In the lab, Sb2Se3 (Pnma) shows an electron affinity of 4.15 eV. According to PBE+D3(BJ), a two-dimensional crystal of diantimony triselenide (Pnma) (thickness 1 layer) has an EA of 4.36 eV. At the HSE06@PBE level, the (0001) surface of InGaO3 (R-3) (14.1 Å film) shows an EA of 4.17 eV. According to HSE06, the (11-20) surface of Al2PAs (P3m1) (9.9 Å film) has an EA of 3.66 eV. According to HSE06, an ordered Sc₀.₅Al₀.₅N(110) slab (P4/mmm) (8.6 Å thick layer) has an EA of 1.73 eV. At the PBEsol level, a two-dimensional crystal of gallium monotelluride shows an EA of 3.81 eV. According to r2SCAN, a two-dimensional crystal of V₃ReS₈ has an EA of 5.85 eV. Experiment gives ZnS (cubic, F-43m) an electron affinity of 3.9 eV (298 K). At the PBE level, a wurtzite zinc monosulfide(112̄0) slab (3.8 Å thick layer) shows an EA of 3.08 eV. Experimentally, MgO (Fm-3m) has an electron affinity of 1 eV. At the TPSS level, the (10-10) surface of wurtzite MgO (P63mc) (8.6 Å film) shows an EA of 2.44 eV. At the MS2 level, an InGa₂As₃(010) slab (Imm2) (18.3 Å thick layer) shows an EA of 4.27 eV. Experimentally, TiO2 (rutile, P42/mnm) has an electron affinity of 4 eV. At the PBE level, the (100) surface of rutile TiO2 (P42/mnm) (9.2 Å film) shows an EA of 5.31 eV. According to r2SCAN, a Ge₂BiSbTe₅(010) slab (Cm) (6.2 Å thick layer) has an EA of 3.76 eV. At the r²SCAN+D4 level, a (110) film of AlP (about 8 Å thick, with As for the outermost P) shows an EA of 4.23 eV. Measurements on NaCl (Fm-3m) find an electron affinity of 0.8 eV (published photoelectric threshold minus luminescence-excitation gap). According to HSE06@PBE, a B1 common salt(110) slab (16.1 Å thick layer) has an EA of 1.70 eV. At the r²SCAN+D3(BJ) level, a two-dimensional crystal of cadmium dichloride (P4̄m2) (N = 4 layers) shows an EA of 4.54 eV. At the r2SCAN level, the (110) surface of half-Heusler ScPdSb (F-43m) (8.9 Å film) shows an EA of 3.68 eV. In experiments on Y2O3 (Ia-3), the electron affinity is 1.84 eV. At the LDA level, a hexagonal yttrium sesquioxide(112̄0) slab (P3̄m1) (11.0 Å thick layer) shows an EA of 1.86 eV. According to HSE06, the (001) surface of GeSiO4 (P-421m) (11.2 Å film) has an EA of 4.97 eV. At the vdW-DF-cx level, the (11-20) surface of PbSnSSe (R3m) (8.4 Å film) shows an EA of 3.50 eV. Experimentally, Si3N4 (amorphous) has an electron affinity of 2 eV. At the PBE level, a β-trisilicon tetranitride(0001) slab (P6₃/m) (7.3 Å thick layer) shows an EA of 3.91 eV. At the HSE06 level, a magnesium metagermanate(100) slab (C2/m) (12.4 Å thick layer) shows an EA of 4.46 eV. As measured, SiC (6H, P63mc) has an electron affinity of 3.8 eV. At the LDA level, a two-dimensional crystal of carborundum (P6̄m2) (N = 2 layers) (remark: doubtful) shows an EA of 3.50 eV. According to HSE06@PBE, a GaAlO₃(0001) slab (R3̄) (4.4 Å thick layer) has an EA of 2.64 eV. At the PBE level, an ordered Ga₀.₅Al₀.₅Sb(112̄0) slab (P3m1) (6.6 Å thick layer) shows an EA of 4.50 eV. At the PBE level, a Ca₄PAsI₂(010) slab (C2/m) (6.5 Å thick layer) shows an EA of 2.83 eV.